Relaxed structures from a DFT study of cubic BN (F-43m) with Ge on 1.56% of the B sites (1.3×10²¹ cm⁻³); periodic array of neutral dopants, at the undoped r2SCAN lattice

They can include metastable forms, forms that only their symmetry keeps from distorting, and reference structures, such as a clean host or a free molecule. Many lattices were held, and may come from another functional.

A doped cell (63 B, 1 Ge and 64 N atoms), relaxed in r2SCAN on the undoped crystal's lattice:
128
Lattice="0 7.2194 7.2194 7.2194 0 7.2194 7.2194 7.2194 0" pbc="T T T"
Ge 0 0 0
B 1.85 1.85 0.005
B 3.61 3.61 -0.001
B 5.37 5.37 0.005
N 2.725 2.725 0.903
N 4.494 4.494 0.903
N 1.014 1.014 1.014
N 6.205 6.205 1.014
B 1.85 0.005 1.85
B 0.005 1.85 1.85
B 7.215 5.37 1.85
B 5.37 7.215 1.85
N 2.725 0.903 2.725
N 0.903 2.725 2.725
N 4.512 2.707 2.707
N 2.707 4.512 2.707
N 6.316 4.494 2.725
N 4.494 6.316 2.725
N 8.122 6.317 2.711
N 6.317 8.122 2.711
B 3.61 -0.001 3.61
B -0.001 3.61 3.61
B 3.61 3.61 3.61
B 7.22 3.61 3.61
B 5.412 5.412 3.62
B 3.61 7.22 3.61
B 7.219 7.219 3.618
B 9.027 9.027 3.62
N 4.494 0.903 4.494
N 2.707 2.707 4.512
N 6.316 2.725 4.494
N 0.903 4.494 4.494
N 4.512 4.512 4.512
N 8.123 4.512 4.512
N 2.725 6.316 4.494
N 6.317 6.317 4.514
N 9.926 6.316 4.512
N 4.512 8.123 4.512
N 8.122 8.122 4.514
N 6.316 9.926 4.512
B 5.37 0.005 5.37
B 7.215 1.85 5.37
B 5.412 3.62 5.412
B 0.005 5.37 5.37
B 3.62 5.412 5.412
B 7.221 5.416 5.416
B 1.85 7.215 5.37
B 5.416 7.221 5.416
B 9.023 7.218 5.416
B 7.218 9.023 5.416
B 10.818 9.027 5.412
B 9.027 10.818 5.412
N 6.205 1.014 6.205
N 1.014 6.205 6.205
N 4.494 2.725 6.316
N 8.122 2.711 6.317
N 2.725 4.494 6.316
N 6.317 4.514 6.317
N 9.926 4.512 6.316
N 4.514 6.317 6.317
N 8.122 6.317 6.317
N 11.728 6.317 6.317
N 2.711 8.122 6.317
N 6.317 8.122 6.317
N 9.925 8.122 6.317
N 4.512 9.926 6.316
N 8.122 9.925 6.317
N 6.317 11.728 6.317
B 5.37 1.85 7.215
B 3.61 3.61 7.22
B 7.219 3.618 7.219
B 1.85 5.37 7.215
B 5.416 5.416 7.221
B 9.023 5.416 7.218
B 3.618 7.219 7.219
B 7.219 7.219 7.219
B 10.82 7.219 7.219
B 5.416 9.023 7.218
B 9.023 9.023 7.221
B 7.219 10.82 7.219
N 6.317 2.711 8.122
N 4.512 4.512 8.123
N 8.122 4.514 8.122
N 2.711 6.317 8.122
N 6.317 6.317 8.122
N 9.925 6.317 8.122
N 4.514 8.122 8.122
N 8.122 8.122 8.122
N 11.728 8.122 8.122
N 6.317 9.925 8.122
N 9.926 9.926 8.123
N 8.122 11.728 8.122
B 9.027 3.62 9.027
B 7.218 5.416 9.023
B 10.818 5.412 9.027
B 5.416 7.218 9.023
B 9.023 7.221 9.023
B 3.62 9.027 9.027
B 7.221 9.023 9.023
B 10.824 9.028 9.028
B 5.412 10.818 9.027
B 9.028 10.824 9.028
B 12.63 10.834 9.028
B 10.834 12.63 9.028
N 6.316 4.512 9.926
N 4.512 6.316 9.926
N 8.122 6.317 9.925
N 6.317 8.122 9.925
N 9.926 8.123 9.926
N 8.123 9.926 9.926
N 11.731 9.927 9.927
N 9.927 11.731 9.927
B 9.027 5.412 10.818
B 7.219 7.219 10.82
B 5.412 9.027 10.818
B 9.028 9.028 10.824
B 12.63 9.028 10.834
B 10.829 10.829 10.829
B 9.028 12.63 10.834
B 12.63 12.63 10.824
N 6.317 6.317 11.728
N 8.122 8.122 11.728
N 9.927 9.927 11.731
N 11.731 11.731 11.731
B 10.834 9.028 12.63
B 9.028 10.834 12.63
B 12.63 10.824 12.63
B 10.824 12.63 12.63
